compound, symmetry, theory, mean atomic volume [Å³/atom], measured
monoclinic La3RuIn, No. 11, r2SCAN meta-GGA, 30.3, -
α-Bi2B8O15, -, r2SCAN meta-GGA, 12.1, "volume = 11.91 Å³/atom (293 K, diffraction)"
tetragonal Ni6Cu2Al, No. 136, r2SCAN meta-GGA, 10.9, -
C9H14N4O, P-1, r2SCAN+rVV10, 8.0, -
tetragonal Li5SbS, No. 123, r2SCAN meta-GGA, 16.8, -
rhombohedral Tl2BiInCl6, No. 146, r2SCAN+rVV10, 30.6, -
CsRb2TlBi2, Ibam, r2SCAN+rVV10, 47.7, -
triclinic Cs2MgHgI6, No. 1, r2SCAN+rVV10, 45.9, -
Mg2As2O7·2H2O, P21/c, r2SCAN meta-GGA, 10.3, "volume = 10.29 Å³/atom (296 K, diffraction)"
Zr2CSe, R3m, r2SCAN meta-GGA, 16.5, -
BaTaTeO6, P-31c, r2SCAN meta-GGA, 16.2, -
rhombohedral HgMn3I8, No. 166, r2SCAN+U+rVV10, 34.7, -
cubic NdB6, No. 221, r2SCAN meta-GGA, 10.1, volume = 10.05 Å³/atom (diffraction)
orthorhombic VFeB3, No. 63, r2SCAN meta-GGA, 7.8, -
cubic ZrFe4Pt, No. 216, r2SCAN meta-GGA, 13.8, -
orthorhombic La3PtBi, No. 62, r2SCAN+rVV10, 32.2, -
orthorhombic HfTi5In6, No. 71, r2SCAN meta-GGA, 19.6, -
C32H30Fe2N4O2, P-1, r2SCAN+rVV10, 8.7, -
tetragonal La3Ag, No. 123, r2SCAN meta-GGA, 32.2, -
RbPaGeO5, C2/c, r2SCAN meta-GGA, 16.9, -
tetragonal CsRbPaO4, No. 107, r2SCAN meta-GGA, 20.6, -
orthorhombic K2BaCeBr8, No. 47, r2SCAN+rVV10, 34.6, -
tetragonal K2ReF6, No. 136, r2SCAN meta-GGA, 18.8, K2ReF6 (P-3m1): volume = 15.34 Å³/atom (diffraction)
tetragonal SrFeRhP2, No. 119, r2SCAN meta-GGA, 18.1, -
tetragonal Zr3Ir2Zn, No. 123, r2SCAN meta-GGA, 18.0, -
Er5O4(SeO3)2Cl3, C2/m, r2SCAN meta-GGA, 15.6, -
Cr4P3, Cmcm, r2SCAN meta-GGA, 13.6, -
rhombohedral Pb2AsI, No. 166, r2SCAN+rVV10, 32.6, -
Ca8PdAg2, Cm, r2SCAN meta-GGA, 33.3, -
CsBa2Mn2F11, I4/mmm, r2SCAN+U, 17.3, -
triclinic RbAg2MnCl6, No. 2, r2SCAN+U+rVV10, 28.6, -
rhombohedral Hf4Co3Ni, No. 166, r2SCAN meta-GGA, 15.9, -